Computed values

At the HSE06+D3(BJ)-ATM level, ZnCd<sub>3</sub>O<sub>4</sub> [P-43m, no. 215] (-0.5% (001) biaxial strain) shows a calculated band gap E<sub>g</sub> of 1.20 eV. Experiment gives unstrained ZnCd3O4 (alloy, Fm-3m) an optical gap of 2.8 eV.
According to WC, Cu<sub>2</sub>Cd<sub>3</sub>P<sub>10</sub> [R3m, no. 160] (+0.5% axial strain in the [1-100] direction) has a calculated band gap E<sub>g</sub> of 0.83 eV.
According to PBEsol, Ga3PAsSb [P3m1] (+1.5% biaxial strain in the (0001) plane) has a calculated band gap E<sub>g</sub> of 0.00 eV.
According to GFN1-xTB (tight binding), Ge<sub>2</sub>SiC [P-6m2, no. 187] (at p = 6 GPa) has a calculated band gap E<sub>g</sub> of 0.00 eV.